Calculated properties

MS-PBEl gives full-Heusler ZrNi2Ga a ΔHf of -0.57 eV per atom.
SCAN gives La2Rh in P-3m1, #164 a DOS within ~0.2 eV of EF of 0.835 states/eV per atom and a Fermi velocity averaged over the Fermi surface of 4.037 10⁵ m/s.
HISS gives HfZrNiS4 in Cm, #8 an average volume per atom of 19.0 Å³ per atom.
GGA-PBEsol gives Rb2ThCl4IBr in Cm (on the lattice of Cs2ThCl4IBr) a computed minimum vertical band gap of 3.989 eV.
SevenNet-0 (machine-learned potential) predicts that Ba3Hf2TiO9 in P-3m1, #164 (remark: without LO-TO splitting) has a top zone-centre optical mode of 757 1/cm.
r²SCAN gives LiICl2 in R-3m, #166 (remark: doubtful: it relaxed to a cell whose proportions differ from the given one's by over 8%; without LO-TO splitting) a top zone-centre optical mode of 452 1/cm.
rVV10 gives WS2 (tungsten disulfide) in R-3m, #166 an average volume per atom of 18.5 Å³ per atom. As measured, WS2 (R3m) has a volume of 17.74 Å³/atom (diffraction).
r²SCAN predicts that Ga2AlP2As in Imm2, #44 (remark: doubtful) has an average electron effective mass of 0.37 m_e.
r²SCAN predicts that Ca2ZnO3 in Pnma, #62 has a ΔHf of -2.64 eV per atom.
r²SCAN predicts that Tl2SnMg2Te4 in C2/m (remark: without LO-TO splitting) has a top zone-centre optical mode of 277 1/cm.
BEEF-vdW gives Ir2Cd3 in P-3m1, #164 (at the lattice parameters of Ir2In3) a DOS within ~0.2 eV of EF of 0.741 states/eV per atom.
r2SCAN0 predicts that Cd4ZnSTe4 in R3m, #160 (under biaxial strain of -0.5% in the (11-20) plane) has a computed bandgap energy of 2.08 eV.
MACE-MPA-0 (machine-learned potential) gives Co4Cu5 in I4/mmm, #139 an average volume per atom of 11.5 Å³ per atom.
r²SCAN gives YAlO3 (yttrium orthoaluminate) in Imma, #74 a maximum zone-centre vibrational frequency of the computational cell of 777.4 1/cm.
r²SCAN predicts that Ba2SH2 in I4/mmm, #139 (remark: doubtful) has a hole eff. mass (directional harmonic avg.) of 1.876 m_e.
vdW-DF-cx gives Ta3Si in I4/mmm, #139 (remark: doubtful) a Fermi velocity averaged over the Fermi surface of 3.069 10⁵ m/s.